Calculated properties

r2SCAN+rVV10 predicts that Ba3Sb2Te4F4 (P3m1) has an E_f of -2.26 eV/atom.
r²SCAN predicts that Sr3OI3Cl (P-1, #2) has a magnetization M of 0.00 μB per atom.
a calculation of effective masses (r2SCAN on HSE06's structure, without spin-orbit coupling) gives NaCa3Ag2Sb3 (Amm2, #38) an average hole effective mass of 0.21 m0, an electron density-of-states effective mass of 0.22 m0, a lightest principal electron mass of 0.17 m0, an electron effective mass in the heaviest direction of 0.46 m0, an energy separation to the next conduction band at the CBM of 0.45 eV and a hole density-of-states effective mass of 0.29 m0.
GGA-PBEsol predicts that La3CuIn5 (P-62m, #189) has a magnetization M of 0.00 μB per atom.
r2SCAN+rVV10 predicts that SrSn2Se4 (Ama2) has an E_f of -0.94 eV/atom.
HSE predicts that BiHg2F5 (Amm2) has a calculated Eg of 3.74 eV.
r²SCAN predicts that perovskite-type NdRh3B has a V/N of 15.1 A^3/atom. Experiment gives it a volume of 14.92 Å³/atom (diffraction).
r2SCAN+rVV10 gives RbLa(CN2)2 (R-3m, #166) an E_f of -0.77 eV/atom.
isotropic Eliashberg theory in PBEsol predicts that RaRu2Sb2 (I4/mmm, #139) has a Tc (isotropic Migdal–Eliashberg) of 0.0 K.
r²SCAN predicts that α′-Ag3In (Pm-3m, #221) has a calculated Eg of 0.00 eV.
PET-OMAD, anharmonic (SCPH) (on a structure that the potential relaxed and DFT didn't) gives BaSn2Ge2Te5 (C2/m) (temperature: 300) a lowest static phonon frequency in the supercell at 300 K (SCPH, machine-learned potential) of -34 1/cm, a SCPH static frequency of the lowest cell-doubling phonon at 300 K with an MLIP of -26 1/cm, a static-limit frequency of the softest q = 0 optical phonon (if polar) at 300 K from SCPH with a machine-learned force field of -34 1/cm and an anharmonicity metric σA (MLFF-based SCPH, T = 300 K) of 0.65.
r²SCAN predicts that RbHg(CO3)F (P-6) has a V/N of 16.0 A^3/atom.
r²SCAN predicts that LiRh6Si4 (P-6m2, #187) has a magnetization M of 0.00 μB per atom.
r2SCAN+rVV10, from the Fermi surface predicts that Y3CI4 (C2/m) has a mean plasma frequency of 1.64 eV.
r2SCAN+D4 predicts that TiIrBi (F-43m, #216) has an E_f of -0.56 eV/atom.
r²SCAN gives ScTaO4 (scandium orthotantalate) (Pnc2, #30) an εs of 24.3.